Simulation summary

Task: estimate the HSE06+D3(BJ) result for Cu3Ag3N2 in P-4m2.
Answer: computed minimum direct band gap 1.371 eV

Q: What does HSE06@PBE give for LaYO3 in P3m1 (-0.5% biaxial strain in the (10-10) plane)?
A: The computed minimum direct band gap is 6.211 eV.

Task: estimate the HSEsol result for PbCdI4 in P3m1 (+3.6% biaxial strain in the (0001) plane) (remark: doubtful: the step to a band edge, which was taken from another method's bands, may not hold here).
Answer: computed minimum direct band gap 2.814 eV

Q: What does HSE06@PBE give for cadmium(II) carbonate in Pnma?
A: The computed minimum direct band gap is 4.180 eV.

Q: What does r²SCAN give for ditantalum pentoxide in Cmmm (+1% uniaxial strain along [010])?
A: The computed minimum direct band gap is 3.256 eV.
Experimentally, unstrained Ta2O5 (Amm2) has a band gap of 4.0 eV (powder, diffuse reflectance).

Q: What does r²SCAN give for LiRhO2 in R-3m?
A: The computed minimum direct band gap is 1.468 eV.

Task: estimate the GW (G₀W₀@PBE) result for cubic diamond (carbon).
Answer: computed minimum direct band gap 7.354 eV
In experiments on it, the smallest direct gap is 7.4 eV (diamond, 298 K).

Task: estimate the r²SCAN+rVV10 result for ordered Ga0.2Al0.8Sb in Imm2 (+1% uniaxial strain along [010]).
Answer: computed minimum direct band gap 1.433 eV
In experiments on Ga0.2Al0.8Sb (alloy, F-43m), the band gap is 1.49 eV (300 K, cast ingot, p-type 8.6e17 to 2.8e18 cm-3, optical).